Simulation summary

compound  space group  system  theory  remark  result  measured
Cu3PBi  No. 187  -  rev-vdW-DF2  doubtful: it includes the strain energy of another functional's geometry  formation energy 0.28 eV/atom  -
ordered Au3Ga0.5Al0.5F6  No. 166  -  GLLB-SC  -  theoretical smallest direct gap 0.844 eV  -
ordered Si1.5Ge0.5C  No. 156  -  rSCAN  -  theoretical band gap 0.00 eV  -
Al3FeSc2  No. 166  -  optB88-vdW  -  density of states within about 0.2 eV of the Fermi level 0.911 states/eV per atom; spin polarisation near the Fermi level -19.01 %; largest spin moment on one atom 1.788 μB  -
ordered W0.5Mo0.5SeTe  No. 187  +2.4% biaxial strain in the (0001) plane  PBE+D3(BJ)  -  energy relative to the unstrained cell 14.06 meV/atom; mean in-plane stress, positive in tension 4.282 GPa  -
ordered Ta0.5Nb0.5C  No. 123  -  DFT (PBEsol)  -  elastic Debye temperature 640.2 K  -
ordered MgS0.5Se0.5  No. 156  at 2 GPa  DFT (PBEsol)  -  volume 23.9 Å³/atom  -
ordered Ba0.5Sr0.5TiO3  No. 38  -  DFT (PBEsol)  -  theoretical smallest direct gap 2.203 eV  Ba0.5Sr0.5TiO3 (alloy, Pm-3m): smallest direct gap = 3.96 eV (film, optical transmittance)